When S1 Sn1 Te1 (R3m) is calculated with SCAN (remark: doubtful: it includes the strain energy of another functional's geometry), the ΔE_f is 0.0 eV/atom.
When orthorhombic iron(II) disulfide (+3% biaxial strain in the (001) plane, other dimensions held) is calculated with GGA-PBE (remark: doubtful), the mean clamped-ion dielectric constant is 22.68 and the isotropically averaged refractive index n(λ → ∞) is 4.762. In the lab, unstrained FeS2 (Pa-3) shows an electronic permittivity of 21.32 (infrared reflectivity oscillator fit) and a refractive index of 2.6 (at 550 nm).
We ran PBE0 on wurtzite cadmium oxide (+2% biaxial strain in the (0001) plane, other dimensions held) and found that its calculated minimum direct band gap is 1.781 eV. In experiments on unstrained CdO (Fm-3m), the smallest direct gap is 2.2 eV.
When Ag1 Au3 In2 (C2/m) (at 6 GPa) is calculated with r²SCAN (remark: doubtful: two programs disagree under PBEsol), the longest Au bond length in the first coordination shell is 3.501 Å and the volumetric strain is -6.669 %.
When Al5 As1 P4 (I-4) (+1.2% uniaxial strain along [001]) is calculated with r²SCAN, the calculated minimum direct band gap is 2.223 eV.
When Si3Ge2Sn (P3m1) (+2.4% biaxial strain in the (0001) plane) is calculated with GGA-PBEsol, the softest optical mode frequency at q = 0 (negative if unstable) is 53.30 cm^-1.
When Mg2 O3 Zn1 (P-3m1) (+1% uniaxial strain along [0001]) is calculated with GGA-PBEsol, the harmonic mean of the directional hole effective masses is 1.039 mₑ.
When Hf1 S8 Ti1 Zr2 (Pmm2) is calculated with GGA-PBEsol, the ρ_calc is 4.895 g cm⁻³, the mean nearest-neighbor separation is 2.565 Å, the lattice parameter along the a axis is 4.605 Å, the length of lattice vector b is 6.176 Å, the cell length c is 7.935 Å and the average S-site bond length (10 nearest neighbors) is 2.897 Å.
When TaNbO5 (P2/m) is calculated with HSE06@PBE, the calculated band gap is 3.6 eV.
When Mg4 O7 Zn3 (C2/m) (C2/m order with 52% unlike pairs) is calculated with GGA-PBEsol (remark: doubtful), the harmonic mean of the directional hole effective masses is 1.282 mₑ.
When Mg1 S2 Sn1 (P4/mmm) (on the lattice of MgSnSe2) is calculated with MACE-MPA-0 (machine-learned potential), the C44 is 20.96 GPa, the Voigt-Reuss-Hill Poisson ratio ν_VRH is 0.276, the isotropic aggregate V_P is 4.102 km/s, the transverse sound velocity v_t of the polycrystalline aggregate is 2.280 km/s and the Debye temperature (elastic) is 259.6 K.
When Al1 In2 N4 Sc1 (Cm) (+2% uniaxial strain along [100]) is calculated with WC, the conduction-band effective mass is 0.18 mₑ.
When Ba1 Bi1 Na1 (P-62m) (+0.75% biaxial strain in the (0001) plane) is calculated with GGA-PBEsol, the E_strain is 0.482 meV per atom and the average in-plane stress (σ_xx + σ_yy)/2 (tensile > 0) is 0.338 GPa.
We ran HSE06@PBE on zirconium disulfide (P2_1/c) and found that its calculated band gap is 1.5 eV. As measured, ZrS2 (1T octahedral layered, P-3m1) has a band gap of 1.68 eV.
We ran GGA-PBE on CoF3 (Pm-3m) and found that its ΔE_f is -1.7 eV/atom. Measurements on CoF3 (R-3c) find a formation enthalpy of -811.2 kJ/mol (298 K).
When Cr2 Li1 Lu1 O6 (Pmn2_1) is calculated with PBE+U, the ΔE_f is -2.6 eV/atom.